crystal  symmetry  case  theory  remark  result  lab value
KCdSb  No. 129  -  RPBE  -  atomic volume 34.8 Å³ per atom  -
GaVC2  No. 186  -  GGA-PBE  -  computed lowest direct band-gap energy E_dir 0.791 eV  -
Hg4TiGeSe8  No. 5  neutral point defect V_Se (site 3 of 4), 28-atom cell  r²SCAN  -  average outward relaxation of the first-neighbor shell around the defect -0.672 angstrom; max. displacement of host atoms 1.200 angstrom  -
Ba2PdO3  No. 71  -  PET-OMat-S (machine-learned potential)  -  atomic volume 18.1 Å³ per atom  volume = 17.39 Å³/atom (diffraction)
epsilon-Cu3Sn  Pmmn  -  PW91  -  average DOS within approximately ±0.2 eV of the Fermi level 0.258 states/eV per atom  -
Pb2SnSe3  No. 71  (100) slab, 8.5 Å film  RPBE  -  computed lowest direct band-gap energy E_dir 1.036 eV  Pb2SnSe3 (alloy, Fm-3m): band gap = 0.1 eV (film, doped, 2 K, infrared Landau-level magneto-spectroscopy)
Bi3SbTe6  No. 8  -  LDA  doubtful: the gap is so narrow that the bands may be inverted  directionally averaged hole effective mass (harmonic mean) 0.140 m₀  -
SnSi4Ge4C  No. 8  -  PET-OMAD-S (machine-learned potential)  -  formation energy per atom 0.17 eV per atom  -